DFT results

crystal & space group & theory & remark & V/N [A^3/atom] & expt. \\
\hline
ε-Au$_{3}$In & - & LDA & - & 17.6 & volume 17.98 Å³/atom (diffraction) \\
rock salt TbN & - & PBE & - & 14.8 & volume 15.01 Å³/atom (diffraction) \\
Ta$_{3}$Nb$_{2}$VN$_{6}$ & P$\bar{6}$ & PBE & - & 11.2 & - \\
ordered Cs$_{0.25}$Na$_{0.25}$K$_{0.5}$Cl & Amm2 & PET-MAD-S 1.6 (machine-learned potential) & - & 32.9 & - \\
1T'-MoTe$_{2}$ & - & PBE+D3(BJ) & - & 24.2 & MoTe2 (P63/mmc): volume 24.96 Å³/atom (diffraction) \\
ordered AlSb$_{0.5}$As$_{0.5}$ & P$\bar{4}$m2 & LDA & - & 25.6 & - \\
ordered In$_{0.5}$Al$_{0.375}$Ga$_{0.125}$As$_{0.5}$Sb$_{0.5}$ & R3m & PET-MAD-S 1.6 (machine-learned potential) & - & 28.8 & - \\
ordered Mg$_{0.25}$Zn$_{0.75}$O & Amm2 & rigid-ion Morse (force field) & - & 12.3 & - \\
In2Bi & P63/mmc & PBEsol & - & 27.8 & - \\
Fe7Pd & Im-3m & PET-OMat-S (machine-learned potential) & - & 12.3 & - \\
SnO$_{2}$ & I4/m & SevenNet-l3i5 (machine-learned potential) & - & 15.7 & SnO2 (P42/mnm): volume 11.92 Å³/atom (diffraction) \\
ordered Al$_{0.75}$Ga$_{0.25}$As$_{0.75}$Sb$_{0.25}$ & Pm & GFN1-xTB (tight binding) & - & 23.0 & - \\
SnSi$_{5}$C$_{6}$ & Cm & PET-OMAD-S (machine-learned potential) & - & 11.2 & - \\
ordered MgSi$_{0.5}$Ge$_{0.5}$O$_{3}$ & R3 & SevenNet-0 (machine-learned potential) & - & 9.6 & - \\
Co3Ag & Pm-3m & MACE-MPA-0 (machine-learned potential) & - & 12.6 & - \\
CsCl-type NiAl & - & PBE & - & 12.1 & volume 11.96 Å³/atom (diffraction) \\
rhombohedral perovskite KNbO$_{3}$ & - & PBE & - & 13.4 & KNbO3 (P4mm): volume 12.98 Å³/atom (diffraction) \\
ordered SnAs$_{0.25}$P$_{0.75}$ & Pm$\bar{3}$m & PBEsol & - & 21.6 & - \\
Ni$_{2}$TlS$_{2}$ & I4/mmm & PET-MAD-S 1.6 (machine-learned potential) & - & 18.2 & volume 18.36 Å³/atom (diffraction) \\
Ir$_{2}$PtNiSi$_{4}$ & Pm & SevenNet-l3i5 (machine-learned potential) & - & 14.3 & - \\
CdI2-type MgI2 & P-3m1 & r²SCAN+D3(BJ) & - & 34.3 & volume 34.18 Å³/atom (150 K, diffraction) \\
PtAu & P4/mmm & EAM (force field) & - & 17.0 & - \\
BaSrSbVO$_{6}$ & Pm & PET-OMat-S (machine-learned potential) & doubtful: it relaxed to a cell whose proportions differ from the given one's by over 8% & 17.2 & - \\
NaSbSe$_{2}$ & C2/m & PBEsol & - & 25.3 & - \\